First-principles data

With MACE-MPA-0 (machine-learned potential), we obtain for Zn$_6$S$_2$Se$_3$Te (space group P3m1, #156) a formation energy of -0.69 eV per atom.
Calculations on GaBNP (space group P3m1, #156) with DFT (PBE) yield a formation energy of -0.43 eV per atom.
With PET-MAD-S 1.6 (machine-learned potential), we obtain for Ga3Al5N8 (space group P3m1) (P3m1 order with 25% unlike pairs) a formation energy of -1.28 eV per atom.
With SevenNet-0 (machine-learned potential), we obtain for GeSiO4 (space group I-4m2) a formation energy of -2.06 eV per atom.
With DFT-LDA, we obtain for MgSnS2 (space group P-6m2) a formation energy of -0.65 eV per atom.
Calculations on BaPtAl (space group P-6m2) with RPBE (remark: doubtful: it includes the strain energy of another functional's geometry) yield a formation energy of -0.67 eV per atom.
Calculations on Au3Cu3Sn2 (space group Pmm2) with DFT (PBEsol) yield a formation energy of -0.03 eV per atom.
Calculations on In$_4$Si$_3$O$_{12}$ (space group I$\bar{4}$3d, #220) with MACE-MPA-0 (machine-learned potential) yield a formation energy of -2.13 eV per atom.
Calculations on Sn$_6$SSe$_2$Te$_3$ (space group C2/m, #12) with LAK (remark: doubtful: it includes the strain energy of another functional's geometry) yield a formation energy of -0.16 eV per atom.
With r2SCAN meta-GGA, we obtain for a sheet of Pt3Se4Te2 (remark: doubtful: it includes the strain energy of another functional's geometry) a formation energy of -0.40 eV per atom.
With DFT-LDA, we obtain for MoSi$_3$C$_4$ (space group P3m1, #156) (remark: doubtful: it includes the strain energy of another functional's geometry) a formation energy of 0.05 eV per atom.
Calculations on GaBSb$_2$ (space group C2/m, #12) with SevenNet-0 (machine-learned potential) yield a formation energy of 0.35 eV per atom.
Calculations on Zn$_6$SSe$_5$ (space group R3, #146) with SevenNet-l3i5 (machine-learned potential) yield a formation energy of -0.72 eV per atom.
With vdW-DF-cx, we obtain for TaMoTe$_4$ (space group Pm, #6) a formation energy of -0.27 eV per atom.
With PET-OMat-S (machine-learned potential), we obtain for YCoGa$_5$ (space group P4/mmm, #123) a formation energy of -0.45 eV per atom.
With optB86b-vdW, we obtain for LaYScBiO$_6$ (space group Pm, #6) (remark: doubtful: it includes the strain energy of another functional's geometry) a formation energy of -3.00 eV per atom.
Calculations on YSc$_2$N$_3$ (space group P4/mmm, #123) with PET-MAD-S 1.6 (machine-learned potential) yield a formation energy of -2.08 eV per atom.
Calculations on ScGaAl$_2$N$_4$ (space group Pm, #6) with r2SCAN meta-GGA yield a formation energy of -1.38 eV per atom.
With DFT (PBE), we obtain for HfSiC2 (space group R3m) a formation energy of -0.06 eV per atom.
Calculations on Ga$_7$P$_4$Sb$_3$ (space group Cm, #8) with PW91 (remark: doubtful: it includes the strain energy of another functional's geometry) yield a formation energy of -0.26 eV per atom.
With revPBE, we obtain for Al8Cu2PtRu (space group C2) a formation energy of -0.35 eV per atom.
Calculations on BaAl2NbO6 (space group R32) with DFT (PBEsol) yield a formation energy of -2.61 eV per atom.
With PET-OMAD-S (machine-learned potential), we obtain for La$_8$Te (space group P$\bar{6}$2m, #189) a formation energy of -0.37 eV per atom.
With DFT-LDA, we obtain for ordered Sn$_{0.25}$Si$_{0.75}$C (space group P$\bar{4}$3m, #215) a formation energy of 0.10 eV per atom.
With r²SCAN+rVV10, we obtain for WCrO$_6$ (space group Amm2, #38) a formation energy of -1.87 eV per atom.
With DFT (PBEsol), we obtain for CoAs2 (space group Pnnm) a formation energy of -0.36 eV per atom. Measurements on it find a formation enthalpy of -22 kcal/mol (marcasite, 298 K).
With DFT (PBEsol), we obtain for Ta$_4$GeC$_3$ (space group P$\bar{4}$3m, #215) a formation energy of 0.17 eV per atom.
Calculations on Mg$_5$Zn$_2$O$_7$ (space group Immm, #71) with rSCAN (remark: doubtful: it includes the strain energy of another functional's geometry) yield a formation energy of -2.64 eV per atom.
Calculations on Bi$_2$O$_3$ (space group P$\bar{4}$b2, #117) with MACE-MPA-0 (machine-learned potential) yield a formation energy of -1.17 eV per atom. Measurements on Bi2O3 (P21/c) find a formation enthalpy of -573.9 kJ/mol.
Calculations on xenotime-type LuPO$_4$ with MACE-MPA-0 (machine-learned potential) yield a formation energy of -3.24 eV per atom. In the lab, LuPO4 (I41/amd) shows a formation enthalpy of -1956 kJ/mol (powder, 298.15 K, oxide-melt solution calorimetry).
Calculations on Mg2CdWO6 (space group Imm2) with TPSS (remark: doubtful: it includes the strain energy of another functional's geometry) yield a formation energy of -1.98 eV per atom.
With PET-OMat-S (machine-learned potential), we obtain for Ga$_2$AlPAs$_2$ (space group Imm2, #44) a formation energy of -0.41 eV per atom.